Experimentally, CeO2 (Fm-3m) has a smallest direct gap of 3.37 eV (fluorite, powder, diffuse reflectance). Within HSE06 with spin-orbit coupling, fluorite ceric oxide (structure from r2SCAN relaxation) is found to have a theoretical minimum direct band gap of 3.61 eV.
Li$_{2}$PbGeS$_{4}$ [#121] was studied in HSE06 hybrid DFT, where its theoretical minimum direct band gap equals 3.10 eV.